PBE run on Ce3InN in Pm-3m finished: magnetic moment per atom = 0.48 μB per atom
r²SCAN+rVV10 run on Ni2NbTe2 in Pnma finished: formation energy from the elements = -0.40 eV atom⁻¹
r²SCAN+rVV10 run on Cs2ThCl6 in Fm-3m finished: volume = 33.3 A^3/atom; vs observed: Cs2ThCl6 (P-3m1): volume = 33.68 Å³/atom (diffraction)
r2SCAN run on PbZrF6 (lead hexafluorozirconate) in #67 finished: density = 6.07 g/cm3, energy relative to competing phases = -17 meV/atom, cohesive energy of the solid = 5.25 eV atom⁻¹; vs observed: density = 5.9 g/cm³